Computed values

PET-OMat-S (machine-learned potential) run on cadmoselite (CdSe) finished: cell volume per atom = 29.9 Å^3/atom [measured: volume = 28.05 Å³/atom (diffraction)]
DFT-HSE06 run on BaTiNb2O8 (C2/m) finished: Nb-site bond length averaged over the 4 nearest neighbours = 1.838 angstrom
MACE-MPA-0 (machine-learned potential) run on tetragonal ordered RhIn0.2Al0.8 (P4/mmm, tetragonal) finished: polycrystalline shear modulus in the Voigt-Reuss-Hill approximation = 88.87 GPa, VRH-averaged elastic modulus E = 229.1 GPa, elastic modulus C11 = 307.4 GPa, elastic modulus C12 = 119.0 GPa, elastic modulus C13 = 133.8 GPa, elastic modulus C33 = 247.3 GPa
DFT-r2SCAN run on monoclinic MoZr5 (C2/m, monoclinic), -1.2% (001) biaxial strain finished: cell volume per atom = 21.6 Å^3/atom
DFT-PBEsol run on tetragonal MoSc2O6 (I-42m, tetragonal) finished: Debye temperature (elastic) = 519.6 K
DFT-r2SCAN run on tetragonal InScY2N4 (P4/mmm, tetragonal), -1.5% (001) biaxial strain finished: a = 4.693 angstrom, c-axis length = 4.785 angstrom, ρ_calc = 6.202 g/cm^3, average distance from each atom to its closest neighbor = 2.346 angstrom, smallest first-neighbour distance of indium = 2.346 angstrom, first-shell In bond distance (max.) = 2.392 angstrom
WC run on hexagonal InCuZr (P63mc, hexagonal) finished: cell volume per atom = 18.6 Å^3/atom
DFT-PBEsol run on cubic CoRhFeSi (F-43m, cubic), uniaxial strain ε = -2% along [001] finished: mean density of states in a window of roughly ±0.2 eV centred on E_F = 1.326 states/eV per atom, average electron speed at the Fermi level = 2.070 10⁵ m/s, spin polarization near the Fermi level = -68.24 %, maximum spin magnetic moment on a single atom = 2.831 μ_B, strain energy per atom = -0.500 meV/atom, uniaxial stress (+ tensile, − compressive) = -0.036 GPa
DFT-HSE06 run on Sr2PtAgN (P4/mmm) finished: ΔE_f = -0.48 eV/atom
DFT-PBEsol run on rhombohedral SnPd5 (R32, rhombohedral) finished: cell volume per atom = 15.3 Å^3/atom
DFT-HSE06 run on rhombohedral InCsC2S6 (R-3, rhombohedral) finished: calculated band gap E_g = 1.61 eV
DFT-PBEsol run on rhombohedral PbTlBr3 (R3c, rhombohedral) finished: elastic modulus C33 = 20.46 GPa, elastic modulus C44 = 6.87 GPa, Poisson's ratio (Voigt–Reuss–Hill average) = 0.405, polycrystalline P-wave velocity = 2.153 km s⁻¹, v_t (polycrystal) = 0.860 km s⁻¹, Debye temperature (elastic) = 86.77 K
DFT-r2SCAN run on tetragonal Tl2CuAgS4 (I-42m, tetragonal) finished: a = 5.822 angstrom, c-axis length = 11.29 angstrom, ρ_calc = 6.147 g/cm^3, average distance from each atom to its closest neighbor = 2.393 angstrom, smallest first-neighbour distance of thallium = 2.588 angstrom, first-shell Tl bond distance (max.) = 2.588 angstrom
rev-vdW-DF2 run on r-BN, under 4.5 GPa (remark: doubtful) finished: lattice thermal conductivity κ_L along c at 300 K = 28.95 W/m·K [measured: BN (hexagonal, P63/mmc) at ambient pressure: thermal conductivity = 1.7 W/(m K) (polycrystal, along c, 298 K, pyrolytic BN, textured)]
PET-OMat-S (machine-learned potential) run on tetragonal Mg2Rb2PSb (P4mm, tetragonal) finished: elastic modulus C44 = 10.99 GPa, Poisson's ratio (Voigt–Reuss–Hill average) = 0.219, polycrystalline P-wave velocity = 3.510 km s⁻¹, v_t (polycrystal) = 2.106 km s⁻¹, Debye temperature (elastic) = 220.5 K
PET-OMat-S (machine-learned potential) run on Mo5RuRhAl (Pmm2) finished: lowest q = 0 optical phonon frequency ν_opt (minus sign if imaginary) = 108.0 1/cm
MACE-MPA-0 (machine-learned potential) run on orthorhombic Zn3MgCsP3 (Pmm2, orthorhombic) finished: cell volume per atom = 22.9 Å^3/atom
DSH run on orthorhombic V2Mg3O8 (Cmce, orthorhombic), +0.5% (100) biaxial strain finished: calculated band gap E_g = 6.79 eV [measured: unstrained V2Mg3O8 (Cmce): optical gap = 3.85 eV (fundamental absorption boundary, optical absorption)]
PET-OMAD-S (machine-learned potential) run on monoclinic SnSrS2 (P21/m, monoclinic) finished: bulk modulus B = 46 GPa
DFT-r2SCAN run on hexagonal TiS (P-6m2, hexagonal), +0.75% shear deformation between [1-100] and [0001] finished: average distance from each atom to its closest neighbor = 2.468 angstrom, smallest first-neighbour distance of sulfur = 2.468 angstrom, first-shell S bond distance (max.) = 2.486 angstrom
DFT-r2SCAN run on rhombohedral AlB4P3As2 (R3m, rhombohedral), under 6 GPa finished: relative volume variation = -4.127 %
DFT-r2SCAN run on rhombohedral HfSnO3 (R3m, rhombohedral), -4.5% (0001) biaxial strain, out-of-plane dimension fixed finished: strain energy per atom = 75.63 meV/atom, mean in-plane normal stress in the tension-positive convention = -20.53 GPa
PBEsol0 run on Mo2SnS2Se4 (P3m1) finished: calculated band gap E_g = 1.06 eV
DFT-PBEsol run on Ta4W4TiRu (P-1) finished: ρ_calc = 16.56 g/cm^3, average distance from each atom to its closest neighbor = 2.721 angstrom, a = 5.273 angstrom, unit-cell edge length b = 5.273 angstrom, c-axis length = 6.962 angstrom, mean interatomic distance between ruthenium and its 8 nearest neighbouring atoms = 2.743 angstrom
HSE06+D3(BJ) run on trigonal Mo3TiS6Te2 (P3m1, trigonal), +3% (0001) biaxial strain finished: cell volume per atom = 19.4 Å^3/atom
DFT-r2SCAN run on rhombohedral Nb6C3N (R3, rhombohedral) finished: ΔE_f = -0.79 eV/atom
DFT-r2SCAN run on orthorhombic Sn2Pb2HgTe5 (Imm2, orthorhombic) finished: a = 4.506 angstrom, unit-cell edge length b = 6.373 angstrom, c-axis length = 22.61 angstrom, ρ_calc = 7.626 g/cm^3, average distance from each atom to its closest neighbor = 3.154 angstrom
DFT-HSE06 run on Sc3CoPt2 (P4/mmm) finished: net magnetization = 0.17 μB/atom
DFT-r2SCAN run on Mg2CdPd3Zn2 (Immm) finished: cell volume per atom = 15.6 Å^3/atom
DFT (LDA) run on orthorhombic Ag3Ni (Pmmm, orthorhombic) finished: mean density of states in a window of roughly ±0.2 eV centred on E_F = 0.466 states/eV per atom, average electron speed at the Fermi level = 5.306 10⁵ m/s
AM05 run on NiAs-type MgTe (P63/mmc), +0.5% biaxial strain in the (0001) plane finished: static dielectric constant κ = 19.4 [measured: unstrained MgTe (β, wurtzite, P63mc): static permittivity = 6.1]
DFT-HSE06 run on tetragonal CdLaIn4 (P4/mmm, tetragonal) finished: calculated band gap E_g = 0.00 eV